DFT results

[HSE] Bi2Pa2NpHfO12 (C2/m) (remark: the magnetic order is undecided): total magnetic moment per atom = 0.00 μB per atom
[r²SCAN] fcc Y (Fm-3m): atomic volume = 33.2 Å³ per atom [experiment: Y (P63/mmc): volume = 33.79 Å³/atom (diffraction)]
[r²SCAN] monoclinic Sc2Mn5 intermetallic (C2): total magnetic moment per atom = 0.00 μB per atom
[r²SCAN+rVV10] tetragonal platinum indium selenide PtIn2Se5 (I-4m2): ρ = 6.67 g/cm3, energy relative to competing phases = 23 meV/atom, atomization energy per atom = 3.68 eV atom⁻¹
[r²SCAN] GeMoO4 (R-3m): total magnetic moment per atom = 0.00 μB per atom
[r²SCAN+U] triclinic titanium tantalum oxide TiTaO3 (P-1): total magnetic moment per atom = 0.00 μB per atom
[r²SCAN] cubic iron silicide FeSi (Pm-3m): bulk modulus K = 273 GPa [experiment: bulk modulus = 225 GPa (powder, experimental equation of state to 67 GPa)]
[r²SCAN] orthorhombic Nb2Fe intermetallic (Cmcm) (remark: the magnetic order is undecided): total magnetic moment per atom = 0.00 μB per atom
[r²SCANh] AlVO3 (R3c): theoretical band gap Eg = 2.12 eV
[r²SCAN+U+rVV10] monoclinic cobalt chromium fluoride CoCrF7 (C2/m): bulk modulus K = 42 GPa
[GGA-PBEsol] cubic ScTi4Cu8Zn3 intermetallic (Pm-3m): theoretical band gap Eg = 0.00 eV
[r²SCAN] orthorhombic Rh2Pt3Zn3 intermetallic (Pmmm): first-stage gravimetric zinc release capacity = 9.9 %
[r²SCAN] tetragonal niobium boride Nb2B (I4/mcm): shear modulus G = 155.6 GPa, Young's modulus = 381 GPa
[r²SCAN] Ca3O2 (P21/m): formation energy per atom = -2.53 eV atom⁻¹
[r²SCAN+U+rVV10] Ba8MgCdSc2Ru2Mo2O24 (Pmm2): stabilisation energy of spiral magnetic order with respect to the lowest-energy collinear order = 1.3 meV per magnetic atom, twist rate of the spin spiral = 152 ° per nm, spin-spiral period = 24 Å, canting angle from collinear alignment of the spin spiral's closest spins that rotate relative to each other = 87 degrees
[r²SCAN+rVV10] monoclinic calcium magnesium oxide CaMgO2 (C2/m): ρ = 3.48 g/cm3, energy relative to competing phases = 84 meV/atom, atomization energy per atom = 5.50 eV atom⁻¹
[r²SCANh] rhombohedral lithium lanthanum arsenide Li6LaAs3 (R3m): atomic volume = 18.8 Å³ per atom
[r²SCAN+rVV10] triclinic GaSiAsO5 (P1): atomic volume = 12.9 Å³ per atom
[r²SCAN+rVV10] monoclinic AgSc2O2(PO4) (P21/c): formation energy per atom = -2.86 eV atom⁻¹
[HSE] orthorhombic sodium nickel aluminum oxide Na3Ni7Al6O24 (Amm2): total magnetic moment per atom = 0.07 μB per atom
[PBEsol+DMFT at 600 K with a fixed double counting] CaLaNi10 (P6/mmm), double counting: fixed, kelvin: 600: relative DMFT spectral weight of the magnetic ions at the poorer gap edge (taken as 0 for no gap or a gap set by a wide band) = 0.00 %
[r²SCAN] Cr6PdGa4 (I4/mmm): ρ = 7.66 g/cm3, energy relative to competing phases = 35 meV/atom, atomization energy per atom = 3.47 eV atom⁻¹, density of states at the Fermi level = 0.25 per eV per atom
[r²SCAN+rVV10] cubic nickel iridium sulfide NiIr2S4 (Fd-3m): formation energy per atom = -0.48 eV atom⁻¹
[r²SCAN+rVV10] Ag2BiIO6 (C2/m), (021) surface: surface energy per unit area = 1.01 J/m^2